Calculated properties

Within PBEsol, NiHgF$_6$ (R$\bar{3}$, rhombohedral) is found to have a cell volume per atom of 12.7 Å3/atom. Within MACE-MPA-0 (machine-learned potential), AgHgInTe$_3$ (Cm, monoclinic) is found to have a cell volume per atom of 35.8 Å3/atom. ZrNbC$_2$ (P4/mmm, tetragonal) was studied in PBEsol, where its cell volume per atom equals 11.8 Å3/atom. AgHg$_2$AlSe$_4$ (I$\bar{4}$2m, tetragonal) was studied in PET-OMat-S (machine-learned potential), where its cell volume per atom equals 28.0 Å3/atom. As measured, unstrained WO3 (P21/c) has a volume of 13.22 Å³/atom (diffraction). Within HSE06, WO$_3$ (tungstic oxide) (P$\bar{4}$2$_1$m, tetragonal) (biaxially strained by +0.5% in the (110) plane) is found to have a cell volume per atom of 14.0 Å3/atom. Within rVV10, C8H6IN (P-1) is found to have a cell volume per atom of 11.9 Å3/atom. Within rev-vdW-DF2, Nb3SnS5Se3 (P3m1) (at 2 GPa) is found to have a cell volume per atom of 20.2 Å3/atom. Within r²SCAN, Mn7Fe (Fm-3m) is found to have a cell volume per atom of 10.5 Å3/atom. ScNbO$_4$ (scandium niobate) (Cmmm, orthorhombic) was studied in PBEsol, where its cell volume per atom equals 11.8 Å3/atom. Within optB88-vdW, Hf$_4$CdGaN$_2$ (P$\bar{6}$m2, hexagonal) is found to have a cell volume per atom of 16.1 Å3/atom. Fe3CoPdNi (P3m1) was studied in r²SCAN, where its cell volume per atom equals 12.1 Å3/atom. Within PBEsol, SrLaZn$_2$Si$_2$ (C2/c, monoclinic) is found to have a cell volume per atom of 22.3 Å3/atom. CoPd$_5$ (R32, rhombohedral) (pressurized to 12 GPa) was studied in MS-PBEl, where its cell volume per atom equals 13.5 Å3/atom. Hf$_2$ZrTiO$_8$ (P$\bar{4}$2m, tetragonal) was studied in r²SCAN, where its cell volume per atom equals 10.7 Å3/atom. Pb3MgSe4 (R-3m) was studied in HSE06, where its cell volume per atom equals 27.1 Å3/atom. Within MACE-MPA-0 (machine-learned potential), Sc2Ni3Cu3 (R32) is found to have a cell volume per atom of 13.9 Å3/atom. V$_2$NbB$_4$ (Immm, orthorhombic) was studied in PET-OMat-S (machine-learned potential), where its cell volume per atom equals 9.3 Å3/atom. Within CHGNet 0.3.0 (machine-learned potential), FeCoPdNi (P2/m) is found to have a cell volume per atom of 12.3 Å3/atom. Within r²SCAN, Co$_6$PtPd (Fm$\bar{3}$m, cubic) is found to have a cell volume per atom of 12.2 Å3/atom. Within HSE06, KBaP (F$\bar{4}$3m, cubic) is found to have a cell volume per atom of 37.0 Å3/atom. Within r²SCAN, ScGeNO$_2$ (I2$_1$2$_1$2$_1$, orthorhombic) is found to have a cell volume per atom of 10.2 Å3/atom. Mo4N3 (I4/mmm) was studied in r²SCAN, where its cell volume per atom equals 11.0 Å3/atom. V$_4$MoSi$_3$C$_8$ (P3m1, trigonal) was studied in r²SCAN, where its cell volume per atom equals 11.2 Å3/atom. Within r2SCAN+rVV10, HfSnS$_2$Se$_2$ (Cm, monoclinic) is found to have a cell volume per atom of 24.6 Å3/atom.